| crystal | space group | system | functional | remark | result | expt. |
|---|---|---|---|---|---|---|
| spinel Sn3N4 | Fd-3m, cubic | +5.4% shear strain between [110] and [001] | PBE | - | average nearest-neighbour interatomic distance 2.142 angstrom; shortest bond length from N to its first coordination sphere 2.095 angstrom; distance from N to its farthest first-shell neighbor 2.210 angstrom | - |
| Co-Au-Al compound CoAuAl | P3m1, trigonal | - | SevenNet-0 (machine-learned potential) | - | V/N 14 A^3/atom | - |
| Ge7Sn | P3m1, trigonal | +3% biaxial strain in the (0001) plane, other dimensions held | HSE06 | doubtful: the step to a band edge, which was taken from another method's bands, may not hold here | calculated electronic band gap 0.0 eV | Ge7Sn (alloy, Fd-3m): band gap = 0.44 eV (film, 295 K, micro-photoluminescence peak of the direct band-edge emission) |
| BAs | P63/mmc | - | PET-MAD-S 1.6 (machine-learned potential) | - | V/N 12 A^3/atom | BAs (F-43m): volume = 13.63 Å³/atom (diffraction) |
| delta-CuTi | - | +2.4% uniaxial strain along [100] | PET-OMat-S (machine-learned potential) | - | lowest zone-center optical phonon frequency (negative if imaginary) 189.0 1/cm | - |
| NaBaInP2 (sodium barium indium phosphide) | P-4m2, tetragonal | - | PBEsol | doubtful | DOS within ~0.2 eV of EF 0.298 states/eV per atom | - |
| SnGeSeTe | Pmc21, orthorhombic | -2% biaxial strain in the (100) plane | rev-vdW-DF2 | - | strain energy 3.612 meV/atom; average in-plane stress (σxx + σyy)/2 (tensile > 0) -1.065 GPa | - |
| ZnCsAs3O6 | R3, rhombohedral | - | LDA | doubtful | direction-averaged hole mass mh (harmonic mean) 1.311 m0 | - |